1. cubic AlFeCo2 (space group Fm-3m), -2% biaxial strain in the (001) plane: EAM (force field) (remark: without LO-TO splitting) highest phonon wavenumber at q = 0 (without LO–TO splitting) 343 cm⁻¹
2. face-centered cubic elemental rhodium: DFT-LDA volume per atom 13.3 Å^3/atom [observed: volume 13.75 Å³/atom (diffraction)]
3. tetragonal SnInCuTe4 (space group I-4): r2SCAN+SOC (remark: doubtful) electron band mass 0.32 m_0
4. 2H-SnS2 (space group P-3m1), -0.8% biaxial strain in the (10-10) plane: r2SCAN+D3(BJ) volume per atom 22.7 Å^3/atom
5. tetragonal PtLaNAs (space group P4/nmm): PET-OMat-S (machine-learned potential) (remark: without LO-TO splitting) highest phonon wavenumber at q = 0 (without LO–TO splitting) 654 cm⁻¹
6. tetragonal CdMgSeS (space group I41md): r2SCAN meta-GGA mh* (harmonic average over directions) 0.449 m_0, maximum phonon frequency at Γ (simulation cell) 267.2 cm⁻¹, formation energy referenced to the I41/amd phases of MgCdS2 and MgCdSe2 10.05 meV atom⁻¹
7. cubic Zn2PdRu (space group Fm-3m): MACE-MPA-0 (machine-learned potential) formation enthalpy -0.20 eV atom⁻¹
8. orthorhombic Ga2SeTe2 (space group Imm2): DFT-LDA volume per atom 27.7 Å^3/atom